Simulation summary

compound  space group  system  theory  remark  result  measured
Ru5Si3  No. 193  neutral Ru-on-Si antisite (RuSi), 32-atom simulation cell  HSEsol  -  near-Fermi-level density of states (DOS, window half-width ≈ 0.4 eV) 0.476 states/eV per atom  -
CoFe4Mn3  No. 12  neutral missing Mn atom (VMn) (next to 4 Fe and 4 Mn), 32-atom simulation cell  DFT-r2SCAN  doubtful: the cell may not be fully relaxed  near-Fermi-level density of states (DOS, window half-width ≈ 0.4 eV) 0.787 states/eV per atom; DOS spin polarization near EF -48.42 %; total spin moment ms of the cell 88.73 μB; largest single-site spin moment (m_max) 3.659 μB  -
In6N3PAs2  No. 156  Zn substitutional on In (ZnIn) (site 1 of 6), substituted fraction x = 1/18  DFT-r2SCAN  -  near-Fermi-level density of states (DOS, window half-width ≈ 0.4 eV) 0.138 states/eV per atom  -
Fe2CsSe3  No. 63  -  DFT-HSE06  -  near-Fermi-level density of states (DOS, window half-width ≈ 0.4 eV) 0.296 states/eV per atom; DOS spin polarization near EF 80.32 %; largest single-site spin moment (m_max) 2.574 μB  ordered moment 1.77 μB (for Fe, 3 K, neutron powder diffraction)
Ca2ZnGa3Al4  P-4m2  Sn substituting for Ga (4-fold site), 1 in 12  DFT-HSE06  -  near-Fermi-level density of states (DOS, window half-width ≈ 0.4 eV) 0.198 states/eV per atom  -
Pt13Rh3  No. 38  neutral missing Pt atom (VPt) (site 2 of 7), 32-atom simulation cell  vdW-DF  -  near-Fermi-level density of states (DOS, window half-width ≈ 0.4 eV) 1.577 states/eV per atom  -
BiAgPd6  No. 123  neutral Bi interstitial (Bi(i)), 32-atom simulation cell  r2SCAN+SOC  -  near-Fermi-level density of states (DOS, window half-width ≈ 0.4 eV) 0.534 states/eV per atom  -
Sc5Bi4Te  I4/m  neutral Sc vacancy (next to 5 Bi and 1 Te), 30-atom cell  DFT-r2SCAN  -  near-Fermi-level density of states (DOS, window half-width ≈ 0.4 eV) 0.212 states/eV per atom  -
Ni9CuSi2  P4/mmm  neutral Ni vacancy (site 2 of 4), 48-atom cell  DFT-PBEsol  -  near-Fermi-level density of states (DOS, window half-width ≈ 0.4 eV) 1.093 states/eV per atom; DOS spin polarization near EF -19.29 %; total spin moment ms of the cell 6.969 μB; largest single-site spin moment (m_max) 0.359 μB  -
Al3Ti  No. 139  Au substitutional on Al (AuAl) (site 5 of 5), 8.33% Au doping  r2SCAN+D3(BJ)+SOC  -  near-Fermi-level density of states (DOS, window half-width ≈ 0.4 eV) 0.445 states/eV per atom  -
Ga6N3PAs2  P31m  -  MS-B86bl  -  near-Fermi-level density of states (DOS, window half-width ≈ 0.4 eV) 0.099 states/eV per atom  -
Al4PtSi  No. 123  -  SCAN+rVV10  -  near-Fermi-level density of states (DOS, window half-width ≈ 0.4 eV) 0.281 states/eV per atom  -
Pd8Au3  C2/m  Pt substituting for Au (next to 12 Pd), 1 in 9  DFT-HSE06  doubtful: the cells may differ in a second way, such as a distortion that only some of them made, so their differences needn't come from the stated change  near-Fermi-level density of states (DOS, window half-width ≈ 0.4 eV) 0.923 states/eV per atom  -
D022 VAl3  I4/mmm  Pt substituting for Al (site 1 of 2), 1 in 27  DFT-PBEsol  -  near-Fermi-level density of states (DOS, window half-width ≈ 0.4 eV) 0.460 states/eV per atom  -
GaInNSb  No. 31  Si substitutional on N (SiN), substituted fraction x = 1/8  r2SCAN-L  -  near-Fermi-level density of states (DOS, window half-width ≈ 0.4 eV) 0.112 states/eV per atom  -
SrPdSi3  I4mm  Ge substituting for Si (5-fold site), 1 in 27  DFT-PBEsol  -  near-Fermi-level density of states (DOS, window half-width ≈ 0.4 eV) 0.325 states/eV per atom  -
Co3Ir2  No. 187  -  DFT (LDA)  -  near-Fermi-level density of states (DOS, window half-width ≈ 0.4 eV) 1.339 states/eV per atom; DOS spin polarization near EF 0.54 %; largest single-site spin moment (m_max) 1.656 μB  -
Nb2PtSi2  P4/mbm  Au substituting for Pt, 1 in 6  DFT-r2SCAN  -  near-Fermi-level density of states (DOS, window half-width ≈ 0.4 eV) 0.534 states/eV per atom  -
SnTiNb2S8  C2  Li substituting for Sn, 1 in 4  rev-vdW-DF2  -  near-Fermi-level density of states (DOS, window half-width ≈ 0.4 eV) 0.311 states/eV per atom  -
PtAu2Zn  P4mm  Ni substituting for Zn, 1 in 8  DFT-HSE06  -  near-Fermi-level density of states (DOS, window half-width ≈ 0.4 eV) 0.263 states/eV per atom  -
TaW2MoSe8  Cm  Te substituting for Se (site 8 of 8), 6.25% Te  HSE06+D3(BJ)  doubtful: the cells may differ in a second way, such as a distortion that only some of them made, so their differences needn't come from the stated change  near-Fermi-level density of states (DOS, window half-width ≈ 0.4 eV) 0.124 states/eV per atom  -
WTaS2Te2  No. 156  -  DFT (LDA)  doubtful: the average over energy may be far from the value at the Fermi level itself, and can even change the other way  near-Fermi-level density of states (DOS, window half-width ≈ 0.4 eV) 0.499 states/eV per atom  -
Ta2Nb2MoSe10  R3m  neutral Ta vacancy (site 2 of 2), 45-atom cell  r2SCAN+D3(BJ)  -  near-Fermi-level density of states (DOS, window half-width ≈ 0.4 eV) 0.541 states/eV per atom  -
Ga2Co2Sr  No. 139  neutral missing Ga atom (VGa), 25-atom simulation cell  DFT-HSE06  -  near-Fermi-level density of states (DOS, window half-width ≈ 0.4 eV) 0.330 states/eV per atom; DOS spin polarization near EF 7.88 %; total spin moment ms of the cell 15.1 μB; largest single-site spin moment (m_max) 1.881 μB  -
ZnAg5Sb  No. 123  -  optB86b-vdW  -  near-Fermi-level density of states (DOS, window half-width ≈ 0.4 eV) 0.349 states/eV per atom  -
GaCuNiLa  No. 160  -  DFT-HSE06  -  near-Fermi-level density of states (DOS, window half-width ≈ 0.4 eV) 0.542 states/eV per atom  -
Zr2TaSe5Te  P1  -  r2SCAN+rVV10  -  near-Fermi-level density of states (DOS, window half-width ≈ 0.4 eV) 0.340 states/eV per atom  -
AlCu3Ca4  No. 25  neutral missing Ca atom (VCa) (next to 7 Cu), 32-atom simulation cell  DFT-HSE06  -  near-Fermi-level density of states (DOS, window half-width ≈ 0.4 eV) 0.518 states/eV per atom  -
Hf2AgZn2  P4/mbm  neutral Ag vacancy, 30-atom cell  DFT-r2SCAN  -  near-Fermi-level density of states (DOS, window half-width ≈ 0.4 eV) 0.590 states/eV per atom  -
Sn4Ir6La  No. 187  -  DFT-HSE06  -  near-Fermi-level density of states (DOS, window half-width ≈ 0.4 eV) 0.323 states/eV per atom  -
Al8RhTi15C8  No. 156  -  DFT (LDA)  -  near-Fermi-level density of states (DOS, window half-width ≈ 0.4 eV) 0.488 states/eV per atom  -
GaRu3Ti2  No. 164  -  rev-vdW-DF2  -  near-Fermi-level density of states (DOS, window half-width ≈ 0.4 eV) 0.583 states/eV per atom  -